PdSeS (P2₁/c, no. 14), uniaxial [001] strain of -2%
functional: rev-vdW-DF2
cell parameter a: 5.732 Å
b: 7.782 Å
unit-cell parameter c: 5.540 Å
theoretical density: 5.846 g/cm³
nearest-neighbor distance averaged over all atoms: 2.298 Å
shortest center-to-vertex distance in the S coordination polyhedron: 2.131 Å

ordered Co₂In₀.₅Al₀.₅B₂ (Cmmm, no. 65)
functional: LAK
remark: doubtful: it includes the strain energy of another functional's geometry
formation energy per atom: 0.04 eV per atom

SnGeSi2O8 (P2/m)
functional: DFT (LDA)
theoretical energy band gap: 2.22 eV

AuSiAs (F4̄3m, no. 216), fixed NiSiAs cell
functional: DFT-PBEsol
nearest-neighbor distance averaged over all atoms: 2.438 Å
mean bond length between the Au site and its 8 nearest neighbours: 2.438 Å

FeAsS (P21/c)
functional: DFT-PBEsol
V/N: 13.9 Å^3/atom
measured: volume = 14.62 Å³/atom (diffraction)

B2 KCl (Pm-3m)
functional: DFT-PBE
V/N: 28.2 Å^3/atom
measured: KCl (Fm-3m): volume = 31.08 Å³/atom (298 K, diffraction)

anti-K2NiF4-type Ca₄Sb₂O, +1.6% (001) biaxial strain
functional: DFT-PBEsol
remark: without LO-TO splitting
highest phonon wavenumber at q = 0 (without LO–TO splitting): 312 cm⁻¹

rocksalt YN (Fm3̄m, no. 225)
functional: optB88-vdW
B_0: 166 GPa

IrCu₅ (R3̄m, no. 166)
functional: DFT-PBE
V/N: 13.6 Å^3/atom

Ga3PAs2 (P3m1)
functional: DFT-PBEsol
cell parameter a: 3.950 Å
unit-cell parameter c: 19.34 Å
theoretical density: 4.957 g/cm³
nearest-neighbor distance averaged over all atoms: 2.400 Å

Fe₃Co₂Mn (P3̄m1, no. 164), +0.5% (0001) biaxial strain
functional: MEAM (force field)
energy relative to the unstrained structure: 0.752 meV/atom
average of the two in-plane principal stresses (tension taken as positive): 2.037 GPa

HfZrCN (P4/mmm)
functional: PET-OMAD-S (machine-learned potential)
formation energy per atom: -1.54 eV per atom

TiNbO₄ (Cmmm, no. 65)
functional: DFT-PBEsol
V/N: 11.0 Å^3/atom

CuBr-IV, +0.75% (001) biaxial strain
functional: r2SCAN+D3(BJ)
theoretical smallest direct gap: 1.346 eV
measured: unstrained CuBr (sphalerite, F-43m): band gap = 2.96 eV (298 K)

HScO₂ (Pa3̄, no. 205), fixed HInO₂ cell
functional: DFT-PBE
directionally averaged hole effective mass (harmonic mean): 1.003 m0

Na3AgO (Pm-3m)
functional: DFT (r2SCAN)
V/N: 19.3 Å^3/atom